At the r²SCAN level, the (101) surface of CaNiGe (Pnma) (no spin) shows a surface energy of 0.68 J m⁻². In experiments on PbTe (Fm-3m), the band gap is 0.29 eV (powder, diffuse reflectance). In experiments on PbTe (cubic, Fm-3m), the density is 8242 kg/m³, or 8.242 g/cm³ (300 K). In experiments on PbTe (rocksalt, Fm-3m), the smallest direct gap is 0.32 eV (300 K, direct). At the HSE06+D3 level, PbTe (#63) shows a calculated minimum direct band gap of 1.22 eV, a calculated E_g (with SOC) of 0.11 eV, a density ρ of 8.80 g/cc and an energy relative to competing phases of 45 meV atom⁻¹. According to r²SCAN, Mg2V4B10F (#12) has a max. atomic moment of 0.69 μB, a saturation magnetization of 0.00 T, an absolute spin polarisation at the Fermi level of 0.00 % and an energy gain of the FM state over the most stable alternative spin configuration of -23 meV per magnetic atom. According to r²SCAN+U, scaled to measurement, CaZnZrF8 (#82) (ion: Mn2+, site: Ca) has an E_em(Mn²⁺) from r²SCAN+U of 2.52 eV.